Calculated properties

Formula & Space group & Functional & Remark & Result & expt. \\
\hline
MgCdO2 & I4_1/amd & HSE06 hybrid DFT & - & theoretical bandgap 2.0 eV & - \\
BeSiP2 & I-42d & LAK & - & formation energy from the elements -0.5 eV/atom & - \\
MgZn2Te3 & Cc & QSGW & - & smallest direct gap from quasiparticle self-consistent GW 3.40 eV & - \\
wurtzite GaP & P6_3mc & r²SCAN+rVV10 & - & E(NaCl-type) − E(this structure) 454 meV atom⁻¹ & - \\
pyrochlore Cd2Sb2O7 & - & HSE06 hybrid DFT & - & theoretical bandgap 2.3 eV & - \\
K2NiF4-type Ca2GeO4 & I4/mmm & r2SCAN meta-GGA & - & average volume per atom 12 Å³ per atom & Ca2GeO4 (Pnma): volume 14.46 Å³/atom (295 K, diffraction) \\
Ag2Al2Te3S & C2 & r²SCAN+rVV10 & - & average volume per atom 28 Å³ per atom & - \\
Li2Te & P63/mmc & diffusion Monte Carlo on cohesion (with LDA's fixed nodes) & - & DMC atomization energy per atom 3.00 eV/atom & Li2Te (Fm-3m): cohesive energy 2.97 eV per atom (heats of formation) \\
Sr2NiNbO6 & Fm-3m & r2SCAN meta-GGA & the magnetic order is undecided & magnetic moment per atom 0.0 μB/atom & - \\
LaV3O9 & C222_1 & DD-RSH-CAM with spin-orbit coupling & - & theoretical bandgap difference (lowest direct − fundamental, DD-RSH-CAM) 0.15 eV & - \\
MgMo3S4 & P-1 & r²SCAN+rVV10 & - & theoretical bandgap 1.3 eV & - \\
Mg3Pd & P63/mmc & r2SCAN meta-GGA & - & magnetic moment per atom 0.0 μB/atom & - \\